Computed values

| Compound | Symmetry | Case | Method | Remark | Result | expt. |
|---|---|---|---|---|---|---|
| rock-salt strontium sulphide | Fm3̄m, #225 | - | LDA | - | VRH Poisson's ratio 0.238; longitudinal wave speed cL in a polycrystal 5.358 km/s; polycrystalline transverse sound velocity 3.143 km/s; Debye temperature ΘD from the average sound velocity 350.9 K | - |
| BaTiO3 | Pm-3m | on the lattice of BaSnO3 | PBE | - | VRH Poisson's ratio 0.189; longitudinal wave speed cL in a polycrystal 5.972 km/s; polycrystalline transverse sound velocity 3.697 km/s; Debye temperature ΘD from the average sound velocity 497.1 K | unstrained BaTiO3 (P4mm): longitudinal speed of sound 5.5 km/s (sample density 5.6 g/cm3), transverse speed of sound 3.16 km/s (298 K, poled ceramic, constant D (piezoelectrically stiffened)); unstrained BaTiO3 (tetragonal, P4mm): Poisson's ratio 0.332 (293 K, polycrystal average from single-crystal data) |
| Cs₄SnS₄ | P4̄3m, #215 | - | LDA | - | VRH Poisson's ratio 0.325; longitudinal wave speed cL in a polycrystal 3.028 km/s; polycrystalline transverse sound velocity 1.541 km/s; Debye temperature ΘD from the average sound velocity 158.3 K | - |
| SnSi₇ | P4̄3m, #215 | - | r²SCAN | - | VRH Poisson's ratio 0.219; estimated Vickers hardness (empirical correlation) 9.087 GPa; longitudinal wave speed cL in a polycrystal 7.448 km/s; polycrystalline transverse sound velocity 4.466 km/s; Debye temperature ΘD from the average sound velocity 527.4 K | - |
| zinc-blende ZnO | - | - | PBE | - | VRH Poisson's ratio 0.359; longitudinal wave speed cL in a polycrystal 5.799 km/s; polycrystalline transverse sound velocity 2.721 km/s; Debye temperature ΘD from the average sound velocity 394.8 K | ZnO (ZnO structure, P63mc): transverse speed of sound 2.8 km/s (polycrystal); ZnO (hexagonal, P63mc): Poisson's ratio 0.358 (polycrystal, 293 K); ZnO (wurtzite, P63mc): Debye temperature 400 K (300 K); ZnO (zincite, P63mc): longitudinal speed of sound 6.4 km/s |
| quartz (silicon dioxide) | P3₂21, #154 | - | PBE | doubtful | VRH Poisson's ratio 0.035 | Poisson's ratio 0.082 (trigonal, 293 K, polycrystal average from single-crystal data) |
| B1 titanium monocarbide | - | - | PBEsol | - | VRH Poisson's ratio 0.216; longitudinal wave speed cL in a polycrystal 10.19 km/s; polycrystalline transverse sound velocity 6.131 km/s; Debye temperature ΘD from the average sound velocity 940.3 K; Fermi-surface average of vF 5.642 10⁵ m/s | Poisson's ratio 0.19 (bulk value), longitudinal speed of sound 10.09 km/s (ceramic, 96% dense, pulse-echo ultrasonic), transverse speed of sound 6.1 km/s (ceramic, 96% dense, pulse-echo ultrasonic), Debye temperature 845 K (calorimetric, per gram-atom of alloy, low-temperature heat capacity) |
| NaAg₂ | Fd3̄m, #227 | under 2.5 GPa | PW91 | - | VRH Poisson's ratio 0.305; longitudinal wave speed cL in a polycrystal 4.087 km/s; polycrystalline transverse sound velocity 2.163 km/s; Debye temperature ΘD from the average sound velocity 263.4 K | NaAg2 (Fd-3m) at ambient pressure: Debye temperature 233 K (polycrystal, calorimetric, low-temperature heat capacity) |
| lanthanum monoxide | Fm3̄m, #225 | using the CeO cell parameters | PBEsol | - | VRH Poisson's ratio 0.334; longitudinal wave speed cL in a polycrystal 6.189 km/s; polycrystalline transverse sound velocity 3.092 km/s; Debye temperature ΘD from the average sound velocity 420.3 K | unstrained LaO (Fm-3m): Debye temperature 305 K (polycrystal, calorimetric, normal-state heat capacity) |
| zinc-blende cadmium(II) telluride | - | - | PBE+D3(BJ) | - | VRH Poisson's ratio 0.360; longitudinal wave speed cL in a polycrystal 3.163 km/s; polycrystalline transverse sound velocity 1.478 km/s; Debye temperature ΘD from the average sound velocity 151.5 K | Poisson's ratio 0.41 (zincblende), longitudinal speed of sound 3.35 km/s (zincblende), transverse speed of sound 1.7 km/s (zincblende, 300 K), Debye temperature 160 K (calorimetric, limit T to 0 K) |
| HScO2 | Pa-3 | - | PBEsol | - | VRH Poisson's ratio 0.285; longitudinal wave speed cL in a polycrystal 8.996 km/s; polycrystalline transverse sound velocity 4.929 km/s; Debye temperature ΘD from the average sound velocity 795.7 K | - |
| cubic gallium(III) arsenide | - | - | MS2 | - | VRH Poisson's ratio 0.250; estimated Vickers hardness (empirical correlation) 6.733 GPa; longitudinal wave speed cL in a polycrystal 5.059 km/s; polycrystalline transverse sound velocity 2.921 km/s; Debye temperature ΘD from the average sound velocity 339.6 K | Poisson's ratio 0.29 (sphalerite), Knoop hardness 7.5 GPa, longitudinal speed of sound 5.12 km/s, transverse speed of sound 3.35 km/s (300 K), Debye temperature 344 K (cubic) |